Simulation summary

PBEsol gives FeCr2O4 in Fd-3m a volume of 10.1 Å3/atom. Experiment gives it a volume of 10.50 Å³/atom (diffraction).
PBE+D3(BJ)-ATM gives SnZrO3 in R3m (+1% biaxial strain in the (0001) plane) an E_strain of 2.406 meV atom⁻¹ and an average in-plane stress (σ_xx + σ_yy)/2 (tensile > 0) of 2.599 GPa.
SevenNet-0 (machine-learned potential) gives Ni3Sn2Sb2 in C2/m, monoclinic (under +0.75% shear between [010] and [100]) an E_strain of 0.058 meV atom⁻¹ and a shear stress of 0.128 GPa.
LDA gives tetragonal tungsten(VI) oxide in P4/nmm, tetragonal (remark: doubtful: it includes the strain energy of another functional's geometry) a structural energy difference relative to the P6/mmm form of -19.92 meV atom⁻¹.
PET-OMat-S (machine-learned potential) gives Ge3Si in P-4m2, tetragonal (under +4.5% shear between [100] and [001]) a lowest ω_opt(Γ) (< 0 if imaginary) of 85.72 cm^-1.
PET-OMat-S (machine-learned potential) gives CrSi4NbN6 in P-3m1 (remark: without LO-TO splitting) a top zone-centre optical mode of 714 cm^-1.
MACE-MPA-0 (machine-learned potential) predicts that MgNbO3 in Pm-3m, cubic has a formation energy from the elements of -2.21 eV per atom.
r²SCAN predicts that moissanite-6H (silicon carbide) (starting from the P63mc structure) has a volume of 10.3 Å3/atom. In the lab, SiC (P63mc) shows a volume of 10.36 Å³/atom (6-layer polytype, diffraction).
LDA predicts that VWN2 in P-6m2, hexagonal has a density of states N(E) averaged over approximately E_F ± 0.2 eV of 0.469 states/eV per atom and an average Fermi velocity of 4.465 10⁵ m/s.
SevenNet-l3i5+D3(BJ) (machine-learned potential) predicts that Mo4SSe6Te in Pm, monoclinic has a formation energy from the elements of -0.67 eV per atom.
PBEsol gives HfTa3 in Cmmm, orthorhombic (-1.5% axial strain in the [001] direction) a volume of 18.4 Å3/atom.
PBEsol gives a sheet of Sb2S3 (-1% biaxial strain in its plane) a calculated minimum vertical band gap of 0.953 eV.
PBEsol gives Si2N2O in Cmc21 (-3% biaxial strain in the (001) plane) an E_strain of 20.18 meV atom⁻¹ and an average in-plane stress (σ_xx + σ_yy)/2 (tensile > 0) of -8.456 GPa.
GFN1-xTB (tight binding) predicts that LiPd7 in Fm-3m, cubic has a longitudinal wave speed c_L in a polycrystal of 3.870 km/s, a transverse elastic wave velocity in the polycrystal of 1.363 km/s and an elastic Debye temperature θ_D of 185.7 K.
SCAN predicts that cubic BTO (+1.2% (001) biaxial strain) (remark: doubtful) has a reciprocal of the direction-averaged inverse hole effective mass of 1.218 m_0.
PBE gives PtTi3GeSi3 in Pm, monoclinic a DOS(E_F) of 0.689 states/eV per atom.